{"formula": "hexagonal Co₆TiSi₄", "sg": "P6̄m2", "xc": "r2SCAN", "average DOS within approximately ±0.4 eV of the Fermi level [states/eV per atom]": 0.688}
{"formula": "tetragonal HfTiRuCo", "sg": "P4mm", "xc": "PET-OMat-S (machine-learned potential)", "volume per atom [A^3/atom]": 15.2}
{"formula": "triclinic C₄H₅N₃O₅", "sg": "P1̄", "case": "at 1 gigapascals", "xc": "TM", "computed energy band gap [eV]": 2.61}
{"formula": "Ni3Sb", "sg": "I4/mmm", "experiment": "Ni3Sb (Pmmn): volume 13.02 Å³/atom (diffraction)", "xc": "r2SCAN", "volume per atom [A^3/atom]": 12.6}
{"formula": "monoclinic Hf₂PtSe₄Te₂", "sg": "Cm", "xc": "MACE-MPA-0 (machine-learned potential)", "remark": "doubtful: it includes the strain energy of another functional's geometry", "formation enthalpy [eV atom⁻¹]": -0.85}
{"formula": "rhombohedral Pt₂AgSn₄", "sg": "R3̄m", "xc": "AM05", "computed energy band gap [eV]": 0.00}
{"formula": "rhombohedral CoPtPd₅", "sg": "R3m", "xc": "EAM (force field)", "elastic tensor component C44 [GPa]": 51.25, "Poisson's ratio from the Hill-averaged bulk and shear moduli": 0.374, "isotropic aggregate VP [km/s]": 4.776, "shear sound speed (polycrystalline) [km/s]": 2.140, "θD^el [K]": 296.2}
{"formula": "monoclinic La₈W₂Te₄SeS", "sg": "C2/m", "xc": "optB88-vdW", "remark": "doubtful: it includes the strain energy of another functional's geometry", "formation enthalpy [eV atom⁻¹]": -0.99}